Calculated properties

crystal & space group & case & theory & remark & result & measured \\
\hline
monoclinic K$_{3}$PaSn$_{2}$S$_{6}$ & C2/m, #12 & excess electron self-trapped as a small polaron & r2SCAN+rVV10 & - & trapping energy 0.40 eV; level below conduction band 0.82 eV; distortion energy 0.42 eV & - \\
monoclinic zirconium dioxide & - & Si$_{Zr}$–Ga$_{Zr}$ center & PBE0 & some electrons of Ga_Zr–Si_Zr(-3) may be the host's own; the host may rearrange around Ga_Zr–Si_Zr(-3); some electrons of Si_Zr(-2) may be the host's own & binding energy (positive if they attract) (Ga_Zr(-1) + Si_Zr(-2) → Ga_Zr–Si_Zr(-3)) 0.06 eV & - \\
zircon (ZrSiO$_{4}$) & - & (110) facet, outermost layer 2 O, subsurface ZrSi & r2SCAN & - & computed gap at face 4.84 eV & - \\
Bi2OS2 & P4/nmm & - & r2SCAN+rVV10 & - & computed least direct gap 1.08 eV; computed band gap with spin-orbit coupling 0.49 eV & optical gap 0.99 eV (from a Tauc plot that assumes a direct transition, at an unstated temperature, by diffuse reflectance, on a powder), band gap 0.99 eV (tetragonal layered, CeOBiS2 type, powder, diffuse reflectance) \\
triclinic Na$_{2}$Ba$_{2}$UO$_{2}$S$_{4}$ & P$\bar{1}$, #2 & F$_{S}$ center, site 2i at 0.32 0.66 0.82 & r2SCAN with HSE06 band edges & - & zero phonon line (hole capture at charge 0) 1.31 eV; relaxation energy (hole capture at charge 0) 0.53 eV; mean phonon energy (hole capture at charge 0) 56 meV; lower bound on the Huang Rhys factor (hole capture at charge 0) 9.5; classical barrier to nonradiative capture (hole capture at charge 0) 0.28 eV; emission peak if radiative (hole capture at charge 0) 0.78 eV & - \\
gallium(III) oxide & - & vanadium diffusing interstitially, β-phase, 3+ charge state, unpaired electrons: 2 & RPA+ on r2SCAN's orbitals & In r2SCAN a form with the displaced host atom further from the guest, or the host further rearranged, lies up to 0.2 eV below the lowest compact form; this method missed its lab check & migration barrier (along [0 0 1]) 0.74 eV & - \\
monoclinic InGa$_{3}$N$_{4}$ & Cm, #8 & N$_{In}$ center & r2SCAN with HSE06 band edges & - & transition level above valence band (+1/0) 1.74 eV; transition level below conduction band (+1/0) 0.44 eV & - \\
GaRuO4 & P21/c & - & r2SCAN & - & computed least direct gap 0.50 eV & - \\
(100)-oriented tetragonal La$_{2}$Pd$_{3}$AlSi$_{4}$ surface & P$\bar{4}$m2, #115 & outermost layer LaPdAlSi$_{2}$, subsurface LaPd$_{2}$Si$_{2}$ & r2SCAN & - & work function 4.06 eV & - \\
orthorhombic YTaN$_{2}$ & Pnma, #62 & neutral V$_{Y}$ center, Y-rich & r2SCAN & - & formation energy 4.11 eV & - \\
(001)-oriented orthorhombic HfNb$_{2}$C$_{2}$ surface & Immm, #71 & outermost layer half a plane of Hf, subsurface C & r2SCAN & - & work function 2.77 eV & - \\
(10$\bar{1}$0)-oriented D019 MoIr$_{3}$ surface & - & outermost layer 2 Ir, subsurface MoIr & r2SCAN & - & surface energy 3.06 J/m2 & - \\